Q: What does DD-r2SCANH give for a rhenium atom occupying a magnesium lattice site in wurtzite MgTe (1 out of 24)?
A: The calculated widest DOS gap near the Fermi level EF is 3.183 eV, the calculated energy separation between the highest filled and lowest empty states is 3.183 eV, the total spin magnetic moment of the cell is 5 μB and the maximum site-projected spin moment is 4.068 μB.
In the lab, undoped MgTe (β, wurtzite, P63mc) shows a band gap of 3.49 eV (direct).

Q: What does hybrid DFT (HSE06) give for Sc₃GaAl₄N₈ [Cm, #8]?
A: The calculated widest DOS gap near the Fermi level EF is 4.381 eV and the calculated energy separation between the highest filled and lowest empty states is 4.381 eV.

Task: estimate the DD-r2SCANH result for a phosphorus atom occupying a bismuth lattice site in CaMg₂AsBi [P3m1, #156] (1 out of 9).
Answer: calculated widest DOS gap near the Fermi level EF 1.691 eV and calculated energy separation between the highest filled and lowest empty states 1.691 eV

Task: estimate the hybrid DFT (HSE06) result for Cd6HgTe7 [P1].
Answer: calculated widest DOS gap near the Fermi level EF 1.255 eV and calculated energy separation between the highest filled and lowest empty states 1.255 eV

Task: estimate the PBE0-1/3 result for a bismuth atom occupying a copper lattice site in stannite Cu₂CdSnS₄ [I4̄2m, #121] (1 out of 8).
Answer: calculated widest DOS gap near the Fermi level EF 1.891 eV and calculated energy separation between the highest filled and lowest empty states 1.891 eV
When undoped Cu2CdSnS4 (tetragonal, I-42m) is measured, the band gap is 1.38 eV.

Task: estimate the hybrid DFT (HSE06) result for Ga₃Al₃P₄As₂ [Cm, #8].
Answer: calculated widest DOS gap near the Fermi level EF 2.143 eV and calculated energy separation between the highest filled and lowest empty states 2.143 eV

Task: estimate the hybrid DFT (HSE06) result for a neutral germanium vacancy (site 1 of 2) in Ge₂Si₅ [I4̄m2, #119] (70-atom simulation cell) (remark: doubtful).
Answer: calculated widest DOS gap near the Fermi level EF 0.475 eV and calculated energy separation between the highest filled and lowest empty states 0.475 eV

Q: What does DFT-PBEsol give for Mg5Ni3O8 [R-3m] (remark: doubtful: two programs disagree under PBEsol)?
A: The calculated widest DOS gap near the Fermi level EF is 0.881 eV and the calculated energy separation between the highest filled and lowest empty states is 0.881 eV.

Task: estimate the HLE16 result for Hg₂ZnS₃ [C2, #5].
Answer: calculated widest DOS gap near the Fermi level EF 2.003 eV and calculated energy separation between the highest filled and lowest empty states 2.003 eV

Q: What does GW (G0W0@r2SCAN) give for Ge₂N₂O [Cmc2₁, #36]?
A: The calculated widest DOS gap near the Fermi level EF is 5.000 eV and the calculated energy separation between the highest filled and lowest empty states is 5.000 eV.

Q: What does hybrid DFT (HSE06) give for an indium atom occupying a lead lattice site (site 1 of 2) in LiScPb₂O₆ [R3, #146] (doped with 25% indium) (remark: doubtful: the cells may be in different spin or electronic states, so their differences needn't come from the stated change)?
A: The calculated widest DOS gap near the Fermi level EF is 1.335 eV and the calculated energy separation between the highest filled and lowest empty states is 0.172 eV.

Task: estimate the HISS result for Sb substituting for S in Ag2Al2STe3 [C2] (1 in 6).
Answer: calculated widest DOS gap near the Fermi level EF 1.257 eV, calculated energy separation between the highest filled and lowest empty states 0.905 eV, total spin magnetic moment of the cell 1 μB and maximum site-projected spin moment 0.275 μB

Task: estimate the DFT (r2SCAN) result for CaZr₂TeO₈ [Cmmm, #65].
Answer: calculated widest DOS gap near the Fermi level EF 2.841 eV and calculated energy separation between the highest filled and lowest empty states 2.841 eV

Task: estimate the DD-RSH-CAM result for a rhenium atom occupying a niobium lattice site in monoclinic LaNbO₄ (1 out of 4).
Answer: calculated widest DOS gap near the Fermi level EF 3.778 eV, calculated energy separation between the highest filled and lowest empty states 3.778 eV, total spin magnetic moment of the cell 2 μB and maximum site-projected spin moment 1.652 μB
When LaNbO4 (C2/c) is measured, the optical gap is 4.35 eV (from a fit that allows for excitons, at an unstated temperature, by diffuse reflectance, on a powder).

Task: estimate the DD-r2SCANH result for neutral interstitial hydrogen in LuF₃ [Pm3̄m, #221] (32-atom simulation cell).
Answer: calculated widest DOS gap near the Fermi level EF 8.816 eV, calculated energy separation between the highest filled and lowest empty states 8.816 eV and total spin magnetic moment of the cell 1 μB

Q: What does MS1 give for a calcium atom occupying a magnesium lattice site in B1 MgSe (1 out of 27)?
A: The calculated widest DOS gap near the Fermi level EF is 2.492 eV and the calculated energy separation between the highest filled and lowest empty states is 2.492 eV.
In experiments on undoped MgSe (zinc blende, F-43m), the band gap is 4.05 eV (300 K).